First-principles data

| compound | space group | system | observed | method | remark | result |
|---|---|---|---|---|---|---|
| h-lutetium manganite | P63cm | - | a = 6.038, c = 11.361 Å (293 K, diffraction) | PBE+D3 | - | cell length a 6.004 angstrom; c-axis lattice parameter 11.440 angstrom |
| rock-salt EuTe | Fm-3m | - | - | PBE0 | in its own antiferromagnetic order | net magnetic moment μ 0.00 Bohr magnetons per atom |
| K4Nb2S11 | Pca21 | - | volume 25.87 Å³/atom (293 K, diffraction) | LAK | - | mean atomic volume 26.4 Å³ per atom |
| pyrochlore Sn2Ta2O7 | - | - | volume 13.04 Å³/atom (diffraction) | PBEsol | - | mean atomic volume 13.5 Å³ per atom |
| K3SmAs2S8 | C2/c | on the r2SCAN+rVV10 structure | band gap 2.2 eV (UV/vis/NIR spectroscopy) | r²SCANh | 4f levels left out | theoretical band gap 2.68 eV |
| BGSe | Pc | on the r2SCAN+rVV10 structure | band gap 2.64 eV | G0W0 and the Wannier-Mott model, for the lowest exciton, which may be dark or indirect | with the binding by the Wannier–Mott model | theoretical optical energy gap 3.03 eV |
| lithium thiogallate | Pna21 | on the r2SCAN structure | band gap 4.15 eV | HISS | - | theoretical band gap 4.80 eV |
| zircon-type holmium phosphate | - | - | - | HSE06+D3 | 4f levels left out | theoretical band gap 8.16 eV |
| fluorite cadmium fluoride | Fm-3m | - | smallest direct gap 8.4 eV | HSE06+D3 | - | theoretical direct band gap 5.81 eV |
| Mg3Cd | P63/mmc | - | a = 6.31, c = 5.08 Å (D0_19) | AM05 | - | cell length a 6.244 angstrom; c-axis lattice parameter 5.049 angstrom |
| LiYbW2O8 | P2/c | - | volume 11.82 Å³/atom (diffraction) | r²SCAN+D3 | - | mean atomic volume 11.8 Å³ per atom |
| monoclinic bismuth iron molybdate | - | - | - | r²SCANh | - | cell length a 16.908 angstrom; lattice parameter b 11.644 angstrom; c-axis lattice parameter 5.268 angstrom; lattice parameter β 107.38 ° |
| bytízite (Cu3SbSe3) | - | - | - | PBEsol | - | theoretical direct band gap 0.58 eV |
| rock salt sodium bromide | Fm-3m | - | zone-centre LO phonon 209 cm⁻¹ (infrared reflectivity oscillator fit) | r²SCAN+D3 | - | maximum phonon frequency at Γ with the non-analytical term correction 215 cm^-1; ω_LO(q → 0) 215 cm^-1 |
| CsErZnTe3 | Cmcm | - | band gap 2.12 eV (orthorhombic, approximate) | HSE06, corrected for spin-orbit coupling | 4f levels left out | theoretical direct band gap 1.91 eV |
| orthorhombic perovskite barium zirconium sulfide | - | - | - | revTPSS | - | ΔE_f -1.94 eV atom⁻¹ |
| demicheleite-(Cl) (bismuth sulfochloride) | - | - | formation enthalpy -207.5 kJ/mol, or -0.7169 eV/atom (powder, 298 K, decomposition pressure measurements) | r²SCANh | - | ΔE_f -0.77 eV atom⁻¹ |
| Heusler Co2TiGa | - | - | saturation moment per atom 0.1875 μB | PBEsol | - | net magnetic moment μ 0.25 Bohr magnetons per atom |
| potassium tantalate | Pm-3m | - | C44 109 GPa (at room temperature) | optB86b-vdW | - | elastic constant C33 444 GPa; elastic constant C44 100 GPa; elastic constant C66 100 GPa |
| tetragonal perovskite barium titanate | - | - | band gap 3.3 eV (n-type) | B3LYP | - | theoretical band gap 3.65 eV |
| hcp Re | P63/mmc | - | C33 683.5 GPa (hexagonal, single crystal, 298 K), C44 168.5 GPa (hexagonal, single crystal, 293 K, ultrasonic), C66 171.4 GPa (hexagonal, single crystal, 298 K) | revTPSS | - | elastic constant C33 741 GPa; elastic constant C44 179 GPa; elastic constant C66 188 GPa |
| calcium magnesium silicide | Pnma | - | - | BLYP | - | ΔE_f -0.48 eV atom⁻¹ |
| Ni2TiAl | Fm-3m | - | - | AM05 | - | ΔE_f -0.63 eV atom⁻¹ |
| Na2MnGe2Se6 | I4/mcm | - | volume 26.19 Å³/atom (153 K, diffraction) | r²SCANh | - | mean atomic volume 27.6 Å³ per atom |